DFT results

FeCo (010) [Cmmm], 8.0 Å thick film by DFT (PBEsol) => net moment 2.2 μB per atom
L11 CoPt [R-3m], (11-20) surface, 4.1 Å film by DFT (PBE) => net moment 1.3 μB per atom
tantalum diboride (TaB2), (11-20) film, thickness ≈ 9 Å, Mn substituted for the outermost Ta by PW91 => net moment 0.3 μB per atom
Fe3NiB2 [Fmm2] by DFT (PBEsol) => net moment 1.0 μB per atom
CuSrBaO3 [Pmmn] by hybrid DFT (HSE06) (remark: doubtful) => net moment 0.2 μB per atom
brucite-type H2NiO2, sheet, 3 ML by PW91 => net moment 0.4 μB per atom
FeNi (11-20) [R-3m], 7.4 Å thick film by DFT (PBE) => net moment 1.7 μB per atom
AlNiCo2 (100) [I4/mmm], 5.3 Å thick film by DFT (PBE) => net moment 0.8 μB per atom
VTaSe4 [Cmmm] by DFT (PBEsol) => net moment 0.3 μB per atom
CoPd [C2/m], (001) surface, 17.5 Å film by DFT (PBEsol) => net moment 1.1 μB per atom
CuPtCo (11-20) [P3m1], 6.6 Å thick film by DFT (PBEsol) => net moment 0.7 μB per atom
niobium disilicide (NbSi2), (0001) film, thickness ≈ 9 Å, Cr substituted for the outermost Nb by DFT (PBE) => net moment 0.4 μB per atom
awaruite (FeNi3), (111) slab, 8.2 Å thick film by DFT (PBE) => net moment 1.2 μB per atom
B2 CoTi [Pm-3m], (110) surface, 8.4 Å film by DFT (PBE) => net moment 0.1 μB per atom
VMnP [P4/nmm] by DFT (PBEsol) => net moment 0.3 μB per atom
VMnO4, (100) film, ~10 Å slab cut parallel to {110} of the tetragonal parent structure, with Se occupying the outermost O sites by DFT (PBE) => net moment 0.7 μB per atom
Co, (111) film, about 8 Å thick, with Rh for the outermost Co by DFT (PBE) => net moment 1.2 μB per atom
CrGeTe2 (100) [Pnnm], 10.2 Å thick film by DFT (PBE) => net moment 1.0 μB per atom
1T-MnLi2O2 by PBE+U => net moment 1.0 μB per atom
L12 trinickel aluminide by optB88-vdW => net moment 0.2 μB per atom [observed: net moment = 0.0563 μB/atom (at a low temperature)]
CdI2-type ferrous bromide [P-3m1], sheet, 2 ML by DFT (r2SCAN) => net moment 1.3 μB per atom
iron(III) chloride (FeCl3) [P312], sheet, 2 ML by rev-vdW-DF2 => net moment 1.2 μB per atom
manganosite (manganese monoxide), (001) slab, 6.5 Å thick film by DFT (PBEsol) (remark: not the ground state) => net moment 2.4 μB per atom
Ni5Pt (100) [C2/m], 18.4 Å thick film by DFT (PBEsol) => net moment 0.6 μB per atom